First-principles data

## LaAg3Si2 (space group P6/mmm, no. 191)
PBE results
formation energy: -0.13 eV/atom

## FeCoPtNi (space group Pmmm, no. 47), at 1.5 GPa
PBE results
longest distance from Co to its first shell of neighbours: 2.609 Å
change in volume: -0.726 %

## CaAl2S4 (space group Fd-3m)
PBEsol results
formation energy: -1.29 eV/atom

## ordered AlAs0.5Sb0.5 (space group P3m1, no. 156)
LDA results
calculated smallest direct gap: 0.412 eV

## ilmenite-type SnMnO3 (space group R-3, no. 148)
PBEsol results
remark: not the ground state
volume: 12.0 Å³/atom
lab value: volume = 12.02 Å³/atom (diffraction)

## W2NiBP2 (space group C2/m, no. 12)
PBE results
lattice constant a: 12.45 Å
lattice constant b: 3.216 Å
lattice constant c: 8.151 Å
β of the conventional cell: 104.2 °

## BaPbNb2O6 (space group P4/mmm, no. 123), P4/mmm order with 33% unlike pairs
SevenNet-0 (machine-learned potential) results
energy relative to the Fm-3m order: -0.378 meV/atom

## TiSiO4 (space group P-3m1), at 8 GPa
PBE results
volume: 19.3 Å³/atom

## CsAuF2 (space group R-3m, no. 166)
LDA results
remark: doubtful: it relaxed to a cell whose proportions differ from the given one's by over 8%
mean electron effective mass: 0.47 m_e

## CuGeO2 (space group P4/nmm)
PW91 results
density of states within about 0.2 eV of the Fermi level: 0.300 states/eV per atom

## RuTeSe (space group Pmn21, no. 31)
PBEsol results
volume: 20.2 Å³/atom

## ordered Hf0.75Ti0.25O2 (space group Amm2, no. 38)
HSEsol results
calculated smallest direct gap: 4.347 eV

## NaCl-type yttrium monoselenide, at 1 GPa
PW91 results
density of states within about 0.2 eV of the Fermi level: 0.512 states/eV per atom
mean Fermi velocity: 8.223 10⁵ m/s

## AlB7N8 (space group P-6m2), at 1 GPa
r2SCAN+D3(BJ) results
calculated band gap: 2.83 eV

## MnBN2 (space group P-3m1, no. 164), at 8 GPa
LDA results
net magnetic moment: 0.08 μB/atom

## CdCoF4 (space group P4/mmm)
PBE results
largest spin moment on one atom: 2.780 μB